Calculated properties

Compound	Space group	Method	Volume [Å^3/atom]	experiment
B2O3	R3	r2SCAN	12.6	B2O3 (P3121): volume = 9.05 Å³/atom (diffraction)
intermetallic Ca5Au2	C2/c	r2SCAN+rVV10	31.2	volume = 31.50 Å³/atom (diffraction)
intermetallic Rh3InPb2	P-6m2	r2SCAN+rVV10	20.2	-
ThGe2O6	R32	PBEsol	11.4	-
CuTa2Se5 (copper tantalum selenide)	Cmcm	r2SCAN+rVV10	22.6	-
HBO2	P21	PBEsol	6.9	HBO2 (P21/c): volume = 8.79 Å³/atom (183 K, diffraction)
Cs2ThCl6 (cesium thorium chloride)	Fm-3m	r2SCAN+rVV10	33.3	Cs2ThCl6 (P-3m1): volume = 33.68 Å³/atom (diffraction)
ZnMoO4	P2/c	r2SCAN+D4	10.8	ZnMoO4 (P-1): volume = 14.27 Å³/atom (diffraction)
NbO2(ClO2)	P21	PBEsol	14.7	-
KNi3Sn5	P6/mmm	PBE	24.9	-
Sc2MoReC4	P-6m2	PBEsol	10.7	-
NaGeP	P63mc	r2SCAN+rVV10	21.3	-